Calculated properties

TaMoIr2 [Cmmm] was studied in PBEsol+DMFT, where its max. long-lived d moment (PM state) equals 0.123 Bohr magnetons, its largest instantaneous d-electron local moment equals 1.760 Bohr magnetons and its quasi-particle mass in units of the bare band mass equals 1.049.
Rb2TiCl4Br2 [I4/mmm] (+2.4% biaxial strain in the (001) plane) was studied in r²SCAN, where its lowest zone-center optical phonon frequency (negative if imaginary) equals 21.46 cm⁻¹.
Experimentally, unstrained YC2 (I4/mmm) has a volume of 13.95 Å³/atom (diffraction). α-yttrium dicarbide (uniaxial strain ε = +2% along [110]) was studied in HISS, where its volume equals 14 A^3/atom.
HfZr2C3 [P3m1] was studied in PBEsol (remark: without LO-TO splitting), where its highest phonon wavenumber at q = 0 (without LO–TO splitting) equals 663 cm⁻¹.
Within PBEsol, CaLa2ZrO6 [R3] is found to have a calculated density of 5.696 g/cm3, an average nearest-neighbor distance of 2.172 Å, a lattice parameter a of 5.893 Å, a unit-cell parameter c of 14.69 Å and an average nearest-neighbor distance at the 6-coordinate Ca site of 2.321 Å.
Within PBEsol+SOC, RuCo2Ag [P3m1] (under 3 GPa) is found to have a net magnetic moment μ of 0.7 μ_B/atom.
Within PBEsol, Sr2LaFeO6 [Fm-3m] (remark: not the ground state) is found to have a net magnetic moment μ of 0.3 μ_B/atom.
Within PBEsol, IrPdIn [C2/m] is found to have a DOS near EF (about ±0.2 eV) of 0.768 states/eV per atom, a G_Hill of 65.75 GPa, a Young's modulus (Voigt–Reuss–Hill average) of 177.7 GPa, a direction-averaged Drude plasma frequency of 3.213 eV, a direction-averaged ρλ of 14.69 10⁻¹⁶ Ω m² and a Poisson's ratio νH in the Hill approximation of 0.351.